{"formula": "CaAuNiP2", "sg": "I-4m2", "xc": "BLYP", "DOS near E_F (about ±0.2 eV) [states/eV per atom]": 0.344}
{"formula": "Si₆Ge₅Sn", "sg": "No. 8", "xc": "PET-OMAD-S (machine-learned potential)", "V/N [Å3/atom]": 22.1}
{"formula": "NdS", "sg": "Fm-3m", "case": "-2% biaxial strain in the (001) plane", "xc": "GGA-PBEsol", "DOS near E_F (about ±0.2 eV) [states/eV per atom]": 7.021, "mean magnitude of the group velocity on the Fermi surface [10⁵ m/s]": 0.395, "spin polarization near the Fermi level [%]": 96.02, "maximum local spin moment [Bohr magnetons]": 3.393}
{"formula": "GaAlNAs", "sg": "No. 156", "case": "[0001] axis strained uniaxially by +1.5%", "xc": "GGA-PBE", "DOS near E_F (about ±0.2 eV) [states/eV per atom]": 0.112, "strain energy per atom [meV atom⁻¹]": 1.947, "uniaxial normal stress (compression negative) [GPa]": 2.466}
{"formula": "Hf₂NbTiO₈", "sg": "No. 111", "case": "[001] axis strained uniaxially by +1.6%", "xc": "GGA-PBE", "V/N [Å3/atom]": 10.9}
{"formula": "MgZnO2", "sg": "Ima2", "case": "+0.75% uniaxial strain along [010]", "xc": "vdW-DF-C09", "electron band mass [mₑ]": 0.25}
{"formula": "Cr₃Pt", "sg": "No. 194", "xc": "SevenNet-l3i5 (machine-learned potential)", "frequency of the lowest Γ-point optical mode (negative values denote imaginary frequencies) [1/cm]": -38.25}
{"formula": "LaScTa₂O₈", "sg": "No. 8", "case": "(001) plane strained biaxially by -1%", "xc": "MACE-MPA-0 (machine-learned potential)", "strain energy per atom [meV atom⁻¹]": 1.986, "mean in-plane normal stress in the tension-positive convention [GPa]": -2.305}
{"formula": "CrFeRh2", "sg": "I4/mmm", "xc": "r²SCAN", "remark": "doubtful: it includes the strain energy of another functional's geometry", "relative energy E_rel (reference: Pmmm ordering) [meV atom⁻¹]": 13.18}
{"formula": "orthorhombic perovskite MgGeO₃", "case": "[001] axis strained uniaxially by +1.5%", "xc": "rigid-ion Morse (force field)", "strain energy per atom [meV atom⁻¹]": 1.988, "uniaxial normal stress (compression negative) [GPa]": 4.483}
{"formula": "Sc5BN6", "sg": "R32", "xc": "WC", "electron band mass [mₑ]": 1.01}
{"formula": "WMoS2Se2", "case": "sheet", "xc": "GGA-PBE", "lattice parameter along the a axis [Å]": 3.255, "cell length b [Å]": 11.26, "average nearest-neighbour interatomic distance [Å]": 2.454, "distance between the outermost atomic planes [Å]": 3.455}
{"formula": "PdMoTe4", "sg": "P-3m1", "case": "on the lattice of PtMoTe4", "xc": "r²SCAN", "DOS near E_F (about ±0.2 eV) [states/eV per atom]": 0.579}
{"formula": "rocksalt BaSe", "case": "at p = 0.5 GPa", "lab value": "BaSe (Fm-3m) at ambient pressure: highest zone-centre phonon 100 cm⁻¹ (infrared reflection TO mode)", "xc": "GGA-PBE", "remark": "without LO-TO splitting", "highest optical phonon frequency at Γ [1/cm]": 104}
{"formula": "RbPbI2Br", "sg": "Pmmm", "xc": "PBEsol+D3(BJ)", "electron band mass [mₑ]": 0.23}
{"formula": "AlBN₂", "sg": "No. 156", "case": "at p = 4 GPa", "xc": "GGA-PBEsol", "remark": "without LO-TO splitting", "highest optical phonon frequency at Γ [1/cm]": 1034}
{"formula": "CsCl-type CoSi", "sg": "No. 221", "xc": "GGA-PBE", "DOS near E_F (about ±0.2 eV) [states/eV per atom]": 0.835, "mean magnitude of the group velocity on the Fermi surface [10⁵ m/s]": 2.540, "spin polarization near the Fermi level [%]": -57.73, "maximum local spin moment [Bohr magnetons]": 0.579}
{"formula": "Ca₂NiVO₆", "sg": "No. 225", "xc": "PBE+U", "ΔH_f [eV/atom]": -2.41}
{"formula": "In2Ni3Sn2", "sg": "C2/m", "xc": "GGA-PBE", "mean Ni-site bond distance (CN = 6) [Å]": 2.670}
{"formula": "SrSnPb₂", "sg": "No. 123", "case": "at p = 1.5 GPa", "xc": "DFT-LDA", "remark": "doubtful", "DOS near E_F (about ±0.2 eV) [states/eV per atom]": 0.376, "mean magnitude of the group velocity on the Fermi surface [10⁵ m/s]": 4.714}
{"formula": "MgCd₃Zn₂S₆", "sg": "No. 156", "case": "[11̄00] axis strained uniaxially by +1.5%", "xc": "HSE06@PBE", "computed bandgap [eV]": 2.23}
{"formula": "ScTaH₂", "sg": "No. 47", "xc": "GGA-PBE", "frequency of the lowest Γ-point optical mode (negative values denote imaginary frequencies) [1/cm]": 139.8}
{"formula": "RuCo2PtAl4", "sg": "Cmmm", "case": "-1% biaxial strain in the (001) plane", "xc": "revPBE", "DOS near E_F (about ±0.2 eV) [states/eV per atom]": 0.333}
{"formula": "rhombohedral Sb", "sg": "No. 166", "case": "(101̄0) plane strained biaxially by -2.25%", "lab value": "unstrained Sb (R-3m): volume 30.20 Å³/atom (diffraction)", "xc": "GGA-PBEsol", "V/N [Å3/atom]": 29.1}